First-principles data

Experiment gives CaZrO3 (Pnma) a volume of 12.87 Å³/atom (diffraction). With PET-OMat-S (machine-learned potential), we obtain for CaZrO3 (Pnma) a cell volume per atom of 14.2 Å^3/atom. With DFT-PBE, we obtain for Er3V2MnGe6 (Cmmm) a formation energy per atom of -0.54 eV/atom. In experiments on unstrained Ru (P63/mmc), the volume is 13.55 Å³/atom (diffraction). With DFT-PBE, we obtain for ruthenium metal (-1% equibiaxial strain in (0001)) a cell volume per atom of 13.6 Å^3/atom. With DFT-PBEsol, we obtain for TiHfCN (R3m) a lattice parameter a of 3.126 Å, a cell parameter along the c axis of 15.25 Å, a density of 9.744 g/cm^3, an average nearest-neighbor distance ⟨d_NN⟩ of 2.187 Å, a shortest Hf–neighbor distance in the first coordination shell of 2.240 Å and a distance from hafnium to the furthest atom in its first coordination sphere of 2.244 Å.